Simulation summary

Crystal & Space group & measured & Method & Mean atomic volume [Å³/atom] \\
\hline
hexagonal Pd$_2$Ge & - & - & r2SCAN-L & 15 \\
K$_3$SbS$_4$ & Cmc2$_1$ & volume 29.12 Å³/atom (diffraction) & vdW-DF-cx & 28 \\
TmPt2 & Fd-3m & volume 17.97 Å³/atom (diffraction) & vdW-DF3-opt2 & 18 \\
Fe$_4$O$_5$ & Cmcm & volume 9.94 Å³/atom (diffraction) & rVV10 & 10 \\
ilmenite (FeTiO$_3$) & - & volume 10.53 Å³/atom (diffraction) & PBE & 10 \\
half-Heusler HfPtSn & - & volume 20.94 Å³/atom (diffraction) & HSE06 & 21 \\
wurtzite-stannite Cu$_2$MgSiS$_4$ & - & volume 18.83 Å³/atom (293 K, diffraction) & HSE06 & 19 \\
Ba$_2$GdNbO$_6$ & I4/m & volume 15.33 Å³/atom (diffraction) & HSE06+D3 & 15 \\
OsGe2 & C2/m & - & AM05 & 15 \\
Sr2SnSe5 & P21212 & volume 26.77 Å³/atom (293 K, diffraction) & HSE06+D3 & 26 \\
KV$_2$O$_4$(IO$_3$)$_3$ & Ima2 & volume 15.30 Å³/atom (293 K, diffraction) & PBE & 16 \\
AgIO3 & Pca21 & volume 15.94 Å³/atom (diffraction) & optB86b-vdW & 15 \\
Ba$_3$GeS$_5$ & Pnma & volume 27.49 Å³/atom (296 K, diffraction) & HSE06+D3 & 26 \\
rock-salt LaS & Fm$\bar{3}$m & volume 25.08 Å³/atom (diffraction) & vdW-DF3-opt2 & 25 \\
Pb$_4$Ga$_4$GeS$_{12}$ & P$\bar{4}$2$_1$c & volume 23.43 Å³/atom (293 K, diffraction) & r2SCAN & 24 \\
K$_2$AgVS$_4$ & Fddd & volume 26.18 Å³/atom (diffraction) & revTPSS & 27 \\